DFT results

| Crystal | Symmetry | Theory | Average volume per atom [Å³/atom] | measured |
|---|---|---|---|---|
| CaF₂ | Pnma, #62 | DFT (r2SCAN) | 12 | CaF2 (Fm-3m): volume 13.59 Å³/atom (diffraction) |
| Ca2MgN | R-3m | DFT-LDA | 22 | - |